Compound, Symmetry, System, Method, Result, measured
Y5Pb3(11-22) slab, "P6_3/mcm, #193", -, r²SCAN, work function 3.37 eV, -
alpha-quartz-type FePO4, P3121, -, r²SCAN+U, volume 13.8 Å³/atom, volume 13.94 Å³/atom (diffraction)
Sc3RuSi3, "C2/m, #12", spin-orbit: if heavy, r²SCAN with the coupling to phonons, "Sommerfeld coefficient γ in r2SCAN, with any correction for spin-orbit coupling 8.78 mJ/(mol K²)", -
KBa4O5, "Immm, #71", -, r²SCAN+rVV10, shear modulus 24 GPa; Young's modulus 63 GPa, -